| Formula | Space group | System | Theory | Calculated smallest direct gap [eV] | experiment |
|---|---|---|---|---|---|
| Ge₂ZrSnO₆ | R3m, rhombohedral | +2% biaxial strain in the (10-10) plane | GW (G0W0@PBE) | 4.450 | - |
| InGa3Al2N6 | Cm | +1.5% biaxial strain in the (001) plane | DFT-PBE | 1.987 | - |
| GeSnSSe | R3m, rhombohedral | +1% biaxial strain in the (0001) plane | DFT-HSE06 | 0.320 | - |
| MgCd₂SeTe₂ | P3m1, trigonal | -1.6% uniaxial strain along [1-100] | DFT (LDA) | 0.607 | - |
| wurtzite CdS | P63mc | at 3 GPa | HSE06@PBE | 2.130 | CdS (P63mc) at ambient pressure: band gap = 2.4 eV (295 K) |
| AgCd₂CCl | P4/mmm, tetragonal | +1.5% shear strain between [100] and [001] | B3LYP | 2.030 | - |
| BaTiO₃ | Amm2, orthorhombic | - | GW (G0W0@PBE) | 4.095 | BaTiO3 (tetragonal, P4mm): smallest direct gap = 3.13 eV (single crystal, 298 K, from k^2 extrapolation, optical absorption edge) |
| wurtzite GaP | P6₃mc, hexagonal | - | DFT-HSE06 | 2.103 | GaP (P63mc): band gap = 2.19 eV (nanostructure, film, 10 K, photoluminescence excitation) |
| PbSnTe₂ | R3̄m, rhombohedral | - | DFT-r2SCAN | 0.600 | - |
| ZrCl4 | P2/c | -3% uniaxial strain along [100], other dimensions held | r²SCAN+rVV10 | 3.973 | - |
| ScNbO₄ | P4̄m2, tetragonal | at 12 GPa | DFT-PBE | 2.323 | ScNbO4 (monoclinic wolframite-type, P2/c) at ambient pressure: band gap = 4.8 eV (powder, UV-vis diffuse reflectance) |
| CdPbSSe | P3m1, trigonal | - | DFT-HSE06 | 2.333 | - |